Crystal & Symmetry & Case & Method & Remark & Result & observed \\
\hline
ordered Ga$_{0.5}$Al$_{0.5}$Sb & Pmm2 & - & PET-MAD-S 1.6 (machine-learned potential) & - & volume 29.2 Å³ per atom & - \\
BiS$_2$ (bismuth disulfide) & P$\bar{1}$ & on the lattice of BiSe2 & rVV10 & - & mean distance to the nearest neighbour 2.473 Å; mean distance from the S site to its first shell of neighbours 2.954 Å & - \\
CaNbP & P4/nmm & - & DFT-PBEsol & - & density of states within about 0.2 eV of the Fermi level 0.783 states/eV per atom; elastic constant C11 113.6 GPa; elastic constant C12 115.3 GPa; elastic constant C13 47.34 GPa; elastic constant C33 83.96 GPa; elastic constant C44 55.79 GPa & - \\
LaAgMo2O8 & I-4 & +1.5% biaxial strain in the (001) plane & r²SCAN+rVV10 & - & calculated smallest direct gap 2.795 eV & - \\
Au$_2$MgSiS$_4$ & Pmn2$_1$ & - & DFT-r2SCAN & - & lowest optical phonon at the zone centre (negative if imaginary) 25.16 cm⁻¹; mean electronic relative permittivity 6.065; long-wavelength refractive index (mean over directions) 2.463 & - \\
Cu$_2$CdSnSe$_3$Te & Cm & -1% biaxial strain in the (010) plane & PET-OMAD-S+D3(BJ) (machine-learned potential) & without LO-TO splitting & highest zone-center phonon 232 cm⁻¹ & - \\
Ba$_2$FeWO$_6$ & Fm$\bar{3}$m & - & AM05 & - & volume 13.1 Å³ per atom & volume 13.46 Å³/atom (diffraction) \\
SrAlSiN$_3$ & P2$_1$ & - & TPSS & - & calculated band gap 3.37 eV & - \\
Au$_3$AgZn$_4$ & R$\bar{3}$m & +3.38% shear strain between [0001] and [11-20] & r²SCAN+D3(BJ)-ATM+SOC & - & density of states within about 0.2 eV of the Fermi level 0.232 states/eV per atom & - \\
ordered AlP$_{0.25}$As$_{0.75}$ & P$\bar{4}$m2 & - & PET-MAD-S 1.6+D3(BJ) (machine-learned potential) & - & lowest optical phonon at the zone centre (negative if imaginary) 86.59 cm⁻¹; mean lattice thermal conductivity at 300 K 58.10 W/(m K); lattice thermal conductivity across the c axis at 300 K 63.70 W/(m K); lattice thermal conductivity along the c axis at 300 K 46.91 W/(m K); mean lattice thermal conductivity at 300 K with a single isotope of each element 58.10 W/(m K) & - \\
MgZr$_3$ & I4/mmm & +1.5% biaxial strain in the (001) plane, other dimensions held & DFT-HSE06 & doubtful & mean Fermi velocity 2.695 10⁵ m/s & - \\
Pb2Sb2O4BrCl & Amm2 & -0.8% uniaxial strain along [001] & sX-LDA & - & calculated band gap 2.50 eV & - \\